formula, symmetry, system, observed, functional, remark, result
Ge2NPO, Cc, "(010) surface, 6.2 Å film", -, HSE06@PBE, -, computed band gap 2.24 eV
NiGe, -, "(100) film, about 8 Å thick", -, PBEsol, -, electron work function 4.69 eV
RhGe, Pnma, "(100) surface, 8.6 Å film", -, PBEsol, doubtful: it includes the strain energy of another functional's geometry, γ_surf 2.26 J/m^2
Nb2CO, P-6m2, -, -, LDA, doubtful: it includes the strain energy of another functional's geometry, E_f -1.41 eV/atom
CdZnS2, P3m1, "(11-20) surface, 7.9 Å film", -, PBEsol, -, average nearest-neighbour interatomic distance 2.326 Å; extent of the slab's atomic coordinates along the surface normal 6.535 Å; shortest nearest-neighbor distance 2.243 Å
SrZn2N2, "P-3m1, no. 164", "(11-20) slab, 7.1 Å thick", -, HSE06@PBE, -, electron affinity (EA) 2.85 eV
cubic PdSe2, -, "(001) slab, 9.3 Å thick", "PdSe2 (puckered pentagonal layered, Pbca): work function 4.88 eV (film, 20 layers, Kelvin probe force microscopy)", PBEsol, -, electron work function 4.92 eV
Ti3Co2Si3, Cmcm, -, -, PBE, -, average volume per atom 13.7 Å3/atom